rev-vdW-DF2 run on Ag2MoI4O14 in No. 15 finished: unit-cell edge length a = 12.370 Å, unit cell dimension b = 5.699 Å, lattice parameter c = 17.432 Å, unit-cell angle β = 98.79 °
r2SCAN meta-GGA run on Cs2CO3 in No. 14 finished: unit-cell edge length a = 6.174 Å, unit cell dimension b = 10.310 Å, lattice parameter c = 8.211 Å, unit-cell angle β = 96.61 °
PET-MAD (a learned potential that was trained on r2SCAN), at its own relaxed structure and not DFT's run on cervantite (SbO2) finished: ΔEf = -1.47 eV per atom [experiment: formation enthalpy = -214 kcal/mol for Sb2O4 (orthorhombic, 298 K)]
PBE0 run on CsLu7Se11 in No. 64 finished: unit-cell edge length a = 16.066 Å, unit cell dimension b = 13.949 Å, lattice parameter c = 19.645 Å [experiment: a = 15.849, b = 13.858, c = 19.509 Å (293 K, diffraction, on the paper's own axes)]